How well do first-principles methods describe Zr4Ni2H9 (P-1)?

### Volume
| source | value | notes |
|---|---|---|
| measured | 8.79 Å³/atom | 298 K, diffraction |
| r2SCAN meta-GGA | 8.72 Å³/atom | calculated |